| Formula | Space group | System | Functional | Remark | Result | expt. |
|---|---|---|---|---|---|---|
| cubic zirconium(III) nitride | - | neutral N vacancy, in the zirconium-rich limit, using a cell of 32 atoms | SevenNet-l3i5 (machine-learned potential) | - | formation energy -0.38 eV | - |
| ordered Ge0.375Si0.625 | Cm, no. 8 | - | PW91 | doubtful: it includes the strain energy of another functional's geometry | formation energy 0.12 eV per atom | - |
| nickelous carbonate (NiCO3) | R-3c, no. 167 | Cu at the Ni position, 1 out of 8 | PW91 | - | net spin moment of the cell 1 μB; largest spin moment on one atom 1.539 μB | - |
| δ-WN | P-6m2 | (11-20) surface, 11.5 Å film | PBE | - | work function 4.47 eV | WN (phase not stated): work function = 5 eV (capacitor top electrode material) |
| indium monophosphide (InP) | I-4m2, no. 119 | - | HSE03 | - | calculated band gap 0.98 eV | InP (cubic (-43m), F-43m): band gap = 1.35 eV |
| CuNbO3 (copper niobium oxide) | C2/m, no. 12 | (100) face, 10.2 Å thin film | HSE06 | - | calculated smallest direct gap 2.555 eV | bulk CuNbO3 (Pc): band gap = 1.57 eV (powder, diffuse reflectance) |
| Al2Si2O7 (001) | C2/c, no. 15 | 4.4 Å thin film | PBEsol | - | mean distance to the nearest neighbour 1.631 Å; distance between the film's outermost nuclei 3.492 Å; shortest distance between two atoms 1.607 Å | - |
| nickel trialuminide (NiAl3) | R-3m, no. 166 | (11-20) face, 5.7 Å thin film | PBEsol | - | density of states within about 0.2 eV of the Fermi level 0.534 states/eV per atom | - |
| ordered In0.5Ga0.5P0.5Sb0.5 | P3m1, no. 156 | As at the P position (next to 1 Ga and 3 In), 1 out of 8 | PET-OMat-S+D3(BJ) (machine-learned potential) | - | substitution energy 0.07 eV | - |
| Heusler MnCo2Si (110) | - | 5.8 Å thin film | LDA | - | mean distance to the nearest neighbour 2.326 Å; distance between the film's outermost nuclei 4.067 Å; shortest distance between two atoms 2.255 Å | - |
| HgMg4ZnS4Se2 | Cm | Bi substituting for S (site 1 of 4), 1 in 8 | HSEsol | - | calculated gap between filled and empty levels 0.713 eV; net spin moment of the cell 1 μB; largest spin moment on one atom 0.487 μB | - |
| VCoSi (vanadium cobalt silicide) | F-43m, no. 216 | - | PBE | - | formation energy -0.56 eV per atom | - |
| LiNbS3 | R3c | (11-20) surface, 12.6 Å film | HSE06@PBE | - | calculated smallest direct gap 1.889 eV | - |
| ordered GaP0.25As0.75 (010) | Cm, no. 8 | 6.0 Å thin film | MS2 | doubtful: it includes the strain energy of another functional's geometry | surface energy 0.78 J/m² | - |
| BiSbTe3 | R3m, no. 160 | 2D form, 2 monolayers | LDA | - | ionization energy 5.15 eV | - |
| L12 Pt3Mn | Pm-3m | (111) surface, 4.5 Å film | WC | - | largest spin moment on one atom 4.042 μB | - |
| Mn2FeCo3P3 | Amm2 | - | PET-OMat-S (machine-learned potential) | - | bulk modulus 191 GPa | - |
| Ti2ZnSi (titanium zinc silicide) | Pmmm, no. 47 | - | PET-MAD-S 1.6 (machine-learned potential) | - | lowest optical phonon at the zone centre (negative if imaginary) 162.4 cm⁻¹ | - |
| Au-In compound AuIn2 | Fm-3m, no. 225 | - | PBE | - | lattice constant a 6.684 Å | a = 6.515 Å (fluorite type) |
| ordered SbIn0.5Ga0.5Se2Te | Cm, no. 8 | - | r²SCAN+rVV10 | doubtful: it includes the strain energy of another functional's geometry | energy of mixing from SbGaSe2Te and SbInSe2Te in the Cm structure -5.829 meV/atom | - |
| Mo2AlN3 | R32 | - | PBE | - | calculated band gap 0.00 eV | - |
| ordered Zn0.5Cd0.5S0.75Se0.25 | Amm2, no. 38 | - | Stillinger-Weber (force field) | - | highest zone-centre vibration of the computed cell 436.2 cm⁻¹; energy of mixing from Zn4S3Se and Cd4S3Se in the Amm2 structure 16.74 meV/atom | - |
| LiAg2 | P-3m1 | (0001) surface, 20.6 Å film | PBEsol | - | work function 3.97 eV | - |
| In3P2As | P-3m1, no. 164 | Si at the P position, 1 out of 8 | r²SCAN | - | density of states within about 0.4 eV of the Fermi level 0.444 states/eV per atom | - |
| NiCu6 | C2/m | (100) surface, 4.1 Å film | LDA | - | density of states within about 0.2 eV of the Fermi level 0.479 states/eV per atom | - |
| ordered GeS0.2Te0.8 (010) | Cm, no. 8 | 4.1 Å thin film | LDA | - | mean distance to the nearest neighbour 2.630 Å; distance between the film's outermost nuclei 2.367 Å; shortest distance between two atoms 2.379 Å | - |
| Ga3AlN4 | Cm | - | PBEsol | - | volume 11.3 Å³ per atom | - |
| ordered Sb2Se1.5Te1.5 | C2/m, no. 12 | - | PET-OMat-S (machine-learned potential) | without LO-TO splitting | highest zone-center phonon 185 cm⁻¹ | - |
| WMoP2Cl2 | P3m1 | neutral Cl vacancy (next to 3 W), under +2.25% of biaxial strain in the (0001) plane, 24-atom cell, from the pure elements | rev-vdW-DF2 | doubtful: it includes the strain energy of another functional's geometry | formation energy 2.91 eV | - |
| GaAl2AsSb2 | P3m1 | Se substituting for Sb (next to 1 Al and 3 Ga), 1 in 8 | PBE | - | lattice constant a 4.292 Å; lattice constant c 10.43 Å; mean distance from the doped site to its 4 nearest neighbours 2.630 Å; change in volume per atom -0.415 % | - |
| orthorhombic germanium(II) selenide | - | 2D form, 2 monolayers | LDA | - | calculated smallest direct gap 0.971 eV | GeSe (Pnma): smallest direct gap = 1.52 eV (nanostructure, 4 layers, diffuse reflectance) |
| ordered Al0.5In0.5P0.75As0.25 | Amm2, no. 38 | - | MACE-MPA-0 (machine-learned potential) | - | formation energy -0.40 eV per atom | - |